First-principles data

Compound & Space group & Case & Theory & Remark & ω$_{max}$(Γ) [cm^-1] & experiment \\
\hline
InGaSe2 & - & sheet & LDA & without LO-TO splitting & 277 & - \\
Ta$_{2}$V$_{3}$CN$_{4}$ & Cm & - & PET-MAD-S 1.6 (machine-learned potential) & without LO-TO splitting & 670 & - \\
cubic Li$_{2}$S & - & - & PBE & without LO-TO splitting & 374 & highest zone-centre phonon = 373 cm⁻¹ (powder, Raman spectroscopy) \\
VNiP & F$\bar{4}$3m & - & PBEsol & without LO-TO splitting & 294 & - \\